Simulation summary

orthorhombic copper mercury tin sulfide (Cu2HgSnS4) (Pmn21, #31)
functional: r²SCAN
mean atomic volume: 21.3 A^3/atom

cubic copper telluride (CuTe) (F-43m, #216)
functional: r²SCAN
mean atomic volume: 24.9 A^3/atom
lab value: CuTe (Pmmn): volume 21.37 Å³/atom (diffraction)

dyscrasite (Ag3Sb) (Pmm2, #25), +1.5% biaxial strain in the (001) plane
functional: r²SCAN
maximum first-shell bond length around antimony: 3.284 Å
perpendicular strain ε_⊥ along the (001) normal: -2.060 %

orthorhombic tin gallium oxide (SnGa2O4) (Ama2, #40), +2.25% shear strain between [001] and [100]
functional: GFN1-xTB (tight binding)
remark: doubtful: it relaxed to a cell whose proportions differ from the given one's by over 8%
total energy per atom referenced to zero strain: -18.24 meV per atom
shear stress component: 2.265 GPa

MoReS2Te2 (P-6m2), at 4.5 GPa
functional: PBE+D3(BJ)
calculated energy band gap: 0.00 eV

tetragonal sodium lanthanum tin oxide (Na2La2Sn3O10) (I4/mmm, #139)
functional: r²SCAN
mean atomic volume: 14.0 A^3/atom

Hf3Zr3C4 (P3m1)
functional: MACE-MPA-0 (machine-learned potential)
lowest zone-centre optic mode frequency (negative when imaginary): -31.89 cm⁻¹

BiSbTe3 (R3m)
functional: LDA
formation enthalpy: -0.16 eV per atom